Formula, Space group, Case, Functional, Remark, Bulk modulus [GPa], experiment
Co1 Fe3, C2/m, -, MEAM (force field), doubtful, 188, -
Ti3CN2, C2/m, C2/m order, PET-OMAD-S (machine-learned potential), -, 272, -
As1 Ga1, P63/mmc, -, GFN1-xTB (tight binding), -, 65, "As1 Ga1 (cubic, F-43m): bulk modulus = 75 GPa"
Al3 O6 Y1, R3, -, MACE-MPA-0+D3(BJ) (machine-learned potential), -, 193, -
Al1 Fe1 La2 O6, P4/mmm, -, MACE-MPA-0 (machine-learned potential), -, 178, -
Si3 Ti3 W2, P63/mcm, -, MACE-MPA-0 (machine-learned potential), -, 200, -
hexagonal GaP, -, -, PW91, -, 75, GaP (F-43m): bulk modulus = 88.7 GPa
Al1 Ga1 O6 Sc2, R3, -, MACE-MPA-0+D3(BJ) (machine-learned potential), -, 183, -
Al1 In2 Sb3, P3m1, -, r2SCAN, -, 48, -
Mg3SbH3, Pm-3m, -, PET-OMat-S (machine-learned potential), -, 41, -
WSe3, P6/mmm, -, PET-OMAD-S (machine-learned potential), -, 63, -
MgO, Fm-3m, -, PBE+SOC, -, 152, bulk modulus = 163 GPa (periclase)
wurtzite InAs, -, -, PBE, -, 48, "InAs (zincblende, F-43m): bulk modulus = 60 GPa"
Al2 C1 Os6, P4/mmm, -, MACE-MPA-0 (machine-learned potential), -, 284, -
Pb4 S1 Se2 Te1, P3m1, -, PET-OMAD-S (machine-learned potential), -, 35, -
Mg2PCl, P-6m2, -, PBE+D4, -, 48, -